Simulation summary

| crystal | symmetry | system | theory | remark | result | observed |
|---|---|---|---|---|---|---|
| Sn4Se4TeS3 | - | freestanding sheet | hybrid DFT (HSE06) | - | CBM depth below vacuum 5.1 eV | - |
| double perovskite strontium gallium tantalate | Fm-3m | (110) biaxial strain, ε = +3% | DFT (PBEsol) | - | lowest zone-centre optic mode frequency (negative when imaginary) -112.6 cm⁻¹; average ε_∞ 4.580; polarization-averaged long-wavelength refractive index 2.140 | - |
| SiGe | I-4m2 | +1% uniaxial strain along [110] | DFT (PBEsol) | - | unit-cell parameter a 3.939 Å; c 16.55 Å; density 3.908 g/cm3; mean nearest-neighbor separation 2.394 Å; distance from silicon to the closest atom in its first coordination shell 2.374 Å; longest Si bond length in the first coordination shell 2.403 Å | - |
| Hf2NbN2 | R3m | - | SevenNet-0 (machine-learned potential) | - | ΔH_f -1.3 eV/atom | - |
| Mg6ZnO7 | R-3m | - | DFT (PBE) | - | hole effective mass (harmonic mean over directions) 1.742 m₀ | - |
| alpha-Si3N4 | P31c | +1% biaxial strain in the (11-20) plane | DFT (r2SCAN) | - | theoretical smallest valence-to-conduction band gap at the same k-point 5.385 eV | unstrained Si3N4 (P31c): optical gap 5.6 eV (powder, diffuse reflectance edge) |
| AgSbI4 | P3m1 | - | DFT (LDA) | - | lowest zone-centre optic mode frequency (negative when imaginary) 21.48 cm⁻¹ | - |
| V2TaNbO8 | Imm2 | -2.4% strain along the [010] axis, no transverse cell relaxation | DFT (PBE) | - | magnetic moment per atom 0.3 Bohr magnetons per atom | - |
| SnGe3Se2S2 | Pm | (001) biaxial strain, ε = -1.5% | rev-vdW-DF2 | - | hole effective mass (harmonic mean over directions) 0.368 m₀; elastic strain energy 3.562 meV/atom; mean biaxial stress (tension positive) -1.541 GPa | - |
| BeZnSe2 | P3m1 | +4.5% shear strain between [1-100] and [0001] | DFT (PBEsol) | - | mean nearest-neighbor separation 2.279 Å; distance from zinc to the closest atom in its first coordination shell 2.389 Å; longest Zn bond length in the first coordination shell 2.428 Å | - |
| tetragonal Ba122 | I4/mmm | - | DFT (PBE) | - | electronic DOS in a window of about ±0.2 eV centered on the Fermi energy 0.624 states/eV per atom | - |
| AsAl2BN4 | Cm | - | HSE06@PBE | - | theoretical smallest valence-to-conduction band gap at the same k-point 2.803 eV | - |
| Ga2O3 | R-3 | - | DFT (PBE) | - | volume per atom 11 Å³ per atom | Ga2O3 (C2/m): volume 10.44 Å³/atom (273 K, diffraction) |
| Pb2TiSnO6 | P4/mmm | at 5 GPa | PET-MAD-S 1.6 (machine-learned potential) | - | volume per atom 13 Å³ per atom | - |
| SbO2 | P42/mnm | - | DFT (r2SCAN) | - | volume per atom 13 Å³ per atom | SbO2 (Pna21): volume 12.81 Å³/atom (diffraction) |
| BAl2N3 | P63mc | - | DFT (r2SCAN) | - | volume per atom 9 Å³ per atom | - |
| Mg5HgO6 | P2/m | - | HSE06@PBE | - | theoretical band gap 2.8 eV | - |
| rock salt tin selenide | - | keeping the PbSe lattice | DFT (PBEsol) | - | isotropic shear modulus μ (Hill approximation) 27.45 GPa; Hill Young's modulus E_H 66.96 GPa; C11 103.7 GPa; C12 7.81 GPa; C44 18.56 GPa; ν (Hill average) 0.220 | unstrained SnSe (α, Pnma): shear modulus 16 GPa, Young's modulus 39 GPa, Poisson's ratio 0.22 |
| PtIrSi | F-43m | - | WC | - | theoretical band gap 0.0 eV | - |
| TaTi3Si2Ge2 | Pmmm | - | LDA (VWN) | - | theoretical band gap 0.0 eV | - |
| Cu3PbO4 | Cm | - | rev-vdW-DF2 | - | mean first-shell distance at the Cu site 1.983 Å | - |
| Ga2Al2P3As | Amm2 | under uniaxial strain of -2.4% in the [010] direction | GFN1-xTB (tight binding) | - | elastic strain energy 3.838 meV/atom; longitudinal stress in uniaxial tension (+) or compression (−) -2.421 GPa | - |
| zirconium disulfide (ZrS2) | - | freestanding sheet, uniaxial Δa/a_0 = +1.5%, with a the shortest lattice vector | DFT (LDA) | - | ionization potential 6.5 eV | - |
| Sr2ZrHfO6 | I4/m | - | DFT (r2SCAN) | doubtful: it includes the strain energy of another functional's geometry | relative total energy (Amm2 phase taken as zero) -34.37 meV/atom | - |
| CoMnB2 | Amm2 | - | SevenNet-l3i5 (machine-learned potential) | - | compression modulus 304 GPa | - |
| Pb3PtS8 | R-3m | - | DFT (PBE) | - | compression modulus 30 GPa | - |
| NbWO4 | Cmmm | under uniaxial strain of -1.5% in the [100] direction | DFT (PBEsol) | - | electronic DOS in a window of about ±0.2 eV centered on the Fermi energy 0.470 states/eV per atom; elastic strain energy 4.945 meV/atom; longitudinal stress in uniaxial tension (+) or compression (−) -9.174 GPa | - |
| RbKCl2 | P4/mmm | +1.5% uniaxial strain along [100] | PW91 | - | volume per atom 36 Å³ per atom | - |
| lithium chloride (LiCl) | P63mc | (0001) biaxial strain, ε = -2.4% | DFT (PBEsol) | - | perpendicular strain ε_⊥ along the (0001) normal 2.527 % | - |
| beta-Ge3N4 | P63/m | started as P63/m | DFT (PBEsol) | - | relative total energy (P31c phase taken as zero) 2.03 meV/atom | - |
| Mg2Cd3Te5 | R3m | under uniaxial strain of +2% in the [0001] direction | DFT (r2SCAN) | - | theoretical band gap 1.6 eV | Cd0.6Mg0.4Te (alloy, F-43m): band gap 2.35 eV (film, 5 K) |
| HfTi2W3N6 | P3m1 | (0001) biaxial strain, ε = -2% | DFT (PBEsol) | - | volume per atom 10 Å³ per atom | - |